crystal & space group & case & functional & result & measured \\
\hline
lawrencite (FeCl2) & R-3m & - & RPBE & total magnetic moment per atom 1.3 Bohr magnetons per atom & saturation moment per atom = 1.467 μB (single crystal, in a saturating field, 4.2 K, saturation magnetisation above the metamagnetic transition) \\
BeAlSiO4(OH) & P21/c & - & r²SCAN+D3 & incompressibility 159 GPa & bulk modulus = 159 GPa (euclase, single crystal, isothermal, pressure derivative assumed 4, static compression) \\
ScAg2 & I4/mmm & - & PBE+D3 & cell parameter a 3.505 Å; unit-cell edge length c 8.838 Å & a = 3.519, c = 8.992 Å (MoSi2 type) \\
rock-salt LiCl & Fm-3m & - & PET-OMAD, Reuss's bound at 300 K, on a structure that the potential relaxed and DFT didn't & incompressibility 26 GPa & bulk modulus = 29.8 GPa \\
SrCu2O2 & I41/amd & - & optB88-vdW & cell parameter a 5.486 Å; unit-cell edge length c 9.866 Å & a = 5.469, c = 9.826 Å (powder) \\
beta-manganese monoboride & - & - & B3LYP & average volume per atom 9 Å³/atom & volume = 8.59 Å³/atom (300 K, diffraction) \\
scheelite-type calcium molybdenum oxide & I41/a & - & BLYP & ε_∞ 3.77 & - \\
AlTi4N3 & P63/mmc & - & r²SCAN+D3 & cell parameter a 2.966 Å; unit-cell edge length c 23.285 Å & a = 2.988, c = 23.372 Å (Rietveld refinement of neutron and X-ray powder diffraction) \\
L12 Pd3Sn & Pm-3m & - & PET-MAD (a learned potential that was trained on r²SCAN), at its own relaxed structure and not DFT's & ΔE_f -0.5 eV atom⁻¹ & - \\
olivine dimagnesium silicate & - & on the r2SCAN structure & LC-ωPBE & computed E_g 12.4 eV & band gap = 8.7 eV (forsterite, 300 K, normal-incidence specular reflectance) \\
BaHgS2 & Pmc21 & - & RPBE & computed E_g 1.3 eV & - \\
Sr & Fm-3m & - & LAK & sound velocity, longitudinal 2.70 km s⁻¹; S-wave velocity V_S 1.36 km s⁻¹; Debye temperature θ_D 114 K & longitudinal speed of sound = 2.7 km/s, transverse speed of sound = 1.52 km/s, Debye temperature = 147 K (fcc) \\
cubic Laves phase LuFe2 & - & - & HSEsol & ΔE_f 0.1 eV atom⁻¹ & - \\
orthorhombic CaCl2 & Pnnm & - & MS2 & cell parameter a 6.273 Å; lattice constant b 6.481 Å; unit-cell edge length c 4.167 Å & a = 6.24, c = 4.2 Å (on the paper's own axes) \\
La3CuGeSe7 & P63 & - & B3LYP & average volume per atom 27 Å³/atom & volume = 25.46 Å³/atom (diffraction) \\
strontium yttrium tantalate & P21/c & - & HSEsol & ε_∞ 3.88 & - \\